DFT results

We ran r2SCAN+SOC on MnS in I-4m2, #119 and found that its magnetic moment is 0.00 μB per atom.
We ran r2SCAN on AuLa2LiO2Te2 in P-4m2, #115 (at the lattice parameters of LiLa2AuO2Se2) and found that its electron effective mass is 0.38 electron masses.
When Sn4PdPt in P4/mmm, #123 is calculated with PET-OMat-S (machine-learned potential), the elastic constant C11 is 88.78 GPa, the elastic constant C12 is 95.27 GPa, the elastic constant C13 is 82.76 GPa, the elastic constant C33 is 93.36 GPa and the elastic constant C44 is -5.90 GPa.
When hexagonal La2O3 (+3.6% shear deformation between [0001] and [1-100]) is calculated with DD-PBE0, the calculated smallest direct gap is 5.818 eV. When La2O3 (C-form, Ia-3) is measured, the optical gap is 5.6 eV (film, onset of strong absorption, UV absorption edge).
We ran mBJ on NaCl-type SnTe and found that its calculated band gap is 0.27 eV. Experiment gives it a band gap of 0.2 eV.
When NiPt2Pd3Fe2 in Amm2, #38 (uniaxial strain ∥ [010]: -3%) is calculated with PBEsol, the lattice constant a is 2.685 Å, the lattice constant b is 5.212 Å, the lattice constant c is 15.27 Å, the density is 13.68 g/cm³, the mean distance to the nearest neighbour is 2.555 Å and the shortest distance from Fe to its first shell of neighbours is 2.490 Å.
We ran LDA on RhIr3La2Ge4 in P-4m2, #115 (P = 20 GPa) and found that its volume is 16.3 Å³ per atom.
When ordered W0.375Mo0.625 in Imm2, #44 is calculated with PBEsol, the lowest optical phonon at the zone centre (negative if imaginary) is 101.3 cm⁻¹.
When C10H6Te2 in P-1, #2 is calculated with r2SCAN+D3(BJ)-ATM, the hole mass (harmonic mean over directions) is 1.864 m_e.
When AlZnSbSe in R3m, #160 is calculated with MACE-MPA-0 (machine-learned potential), the volume is 27.0 Å³ per atom.
When C16H12O2 in P21/c, #14 is calculated with LDA, the calculated band gap is 2.01 eV.
We ran HSE06+D3(BJ) on C16H6F4N2O2 in P21/c (at 6 GPa) (remark: doubtful: the cell isn't fully relaxed) and found that its calculated band gap is 1.60 eV.